crystal	space group	case	functional	volume per atom [Å³ per atom]	measured
In5AlN6	P31m	-	r2SCAN	14.6	-
orthorhombic ZrNb₂C₂	Immm, #71	-	LDA	13.6	-
orthorhombic Al₄P₂AsSb	Amm2, #38	(001) in-plane biaxial strain of +0.75%	PBEsol	23.2	-
β-sodium azide	-	-	r2SCAN	14.3	-
trigonal CsInW₂O₈	P3̄m1, #164	(101̄0) in-plane biaxial strain of -2%	WC	19.9	-
orthorhombic CaMgY₄O₈	Amm2, #38	-	r2SCAN+D3(BJ)	13.5	-
tetragonal Sr₂Au₂SSeF₂	P4mm, #99	-	r2SCAN	19.3	-
orthorhombic CdZn₂S₂Se	Imm2, #44	-	r2SCAN	22.3	-
anti-CdI2-type dititanium oxide	-	-	r2SCAN	12.1	-
orthorhombic LaZn₂GaGe	Imm2, #44	-	LDA	18.6	-
alpha-PtO2	P-3m1	-	HSE06+D3(BJ)	11.3	-
TiN (titanium nitride)	-	(001) in-plane biaxial strain of +1.5%	r2SCAN	9.7	unstrained TiN (Fm-3m): volume 9.49 Å³/atom (diffraction)